{"compound": "BaSnO3", "space_group": "Cmcm", "method": "GW (G₀W₀@PBEsol)", "calculated smallest direct gap [eV]": 3.459, "measured": "BaSnO3 (cubic perovskite, Pm-3m): smallest direct gap = 3.57 eV (single crystal, 300 K, STEM-EELS)"}
{"compound": "BSeCl", "space_group": "Amm2", "method": "rVV10", "calculated smallest direct gap [eV]": 1.786}